EAM (force field) predicts that Co₂Fe₂Ni₃Pd (space group Pmm2) has a bulk modulus K of 152 GPa.
MACE-MPA-0 (machine-learned potential) predicts that N₂OSiSn (space group Cc) has a bulk modulus K of 70 GPa.
DFT (PBEsol) gives CsLiS (space group P6₃/mmc) a bulk modulus K of 26 GPa.
DFT (PBEsol) gives Se₂Te₂WZr (space group P2/m) a bulk modulus K of 35 GPa.
MACE-MPA-0 (machine-learned potential) gives Fe₂Ni₅Pt (space group Cmmm) a bulk modulus K of 215 GPa.
DFT (PBEsol) gives GaAlAs2 (space group P3m1) a bulk modulus K of 71 GPa.
PET-OMat-S (machine-learned potential) predicts that Co₃MoRh₃Ti (space group P4mm) has a bulk modulus K of 220 GPa.
SevenNet-0 (machine-learned potential) gives Cl₈Na₂V₃ (space group R-3m) (remark: not the ground state) a bulk modulus K of 22 GPa.
DFT (PBEsol) gives VMn2Hf (space group Fm-3m) a bulk modulus K of 200 GPa.
SevenNet-0 (machine-learned potential) gives Cr₂SnV (space group Fm-3m) a bulk modulus K of 183 GPa.
SevenNet-l3i5 (machine-learned potential) predicts that Pd3Bi2O2 (space group R-3m) has a bulk modulus K of 86 GPa.
DFT-LDA gives GeSe (germanium selenide) (space group P6₃/mmc) a bulk modulus K of 65 GPa. In the lab, GeSe (Pnma) shows a bulk modulus of 37.9 GPa.
SevenNet-0 (machine-learned potential) predicts that Mo₇N₈V (space group P3m1) has a bulk modulus K of 349 GPa.
PET-OMAD-S (machine-learned potential) predicts that B₂NP (space group R3m) has a bulk modulus K of 220 GPa.
PET-OMat-S (machine-learned potential) predicts that Co₂O₈TiW (space group Amm2) (remark: not the ground state) has a bulk modulus K of 62 GPa.
PET-OMat-S (machine-learned potential) gives AlCuNi (space group P3m1) a bulk modulus K of 134 GPa.
MACE-MPA-0 (machine-learned potential) predicts that ZrSiSe (zirconium silicon selenide) (space group P4/nmm) (on the lattice of ZrSiS) has a bulk modulus K of 210 GPa. In the lab, ZrSiSe (tetragonal P4/nmm) shows a bulk modulus of 80 GPa (298 K, Birch-Murnaghan fit, B0' = 16, high-pressure synchrotron XRD).
SevenNet-l3i5 (machine-learned potential) gives GeIn₂O₇Si (space group Cm) a bulk modulus K of 132 GPa.
SevenNet-0 (machine-learned potential) gives ordered Sn₀.₂₅Ge₀.₅Si₀.₂₅O₂ (space group C2) a bulk modulus K of 16 GPa.
MACE-MPA-0 (machine-learned potential) predicts that Ru3Sb (space group Pmmn) has a bulk modulus K of 234 GPa.
DFT-LDA gives GaAlAsSb (space group R3m) a bulk modulus K of 62 GPa.
r2SCAN meta-GGA gives Mg₂SnO₄ (magnesium orthostannate) (space group Pbam) a bulk modulus K of 149 GPa.
r2SCAN meta-GGA gives ordered Hf₀.₅Zr₀.₅C (space group P4/mmm) (on the lattice of HfTiC2) a bulk modulus K of 367 GPa.
DFT (PBE) predicts that rock-salt zinc selenide has a bulk modulus K of 71 GPa. In the lab, ZnSe (F-43m) shows a bulk modulus of 64.57 GPa.